[GGA-PBEsol] tetragonal Zr₅Ni₄Al [P4/m]: D(E) averaged from about 0.4 eV below to about 0.4 eV above E_F = 0.790 states/eV per atom
[PET-OMat-S (machine-learned potential)] tetragonal K₃NiO₂ [P4₂/mnm]: volume = 22 A^3/atom [expt.: K3NiO2 (P41212): volume 21.34 Å³/atom (diffraction)]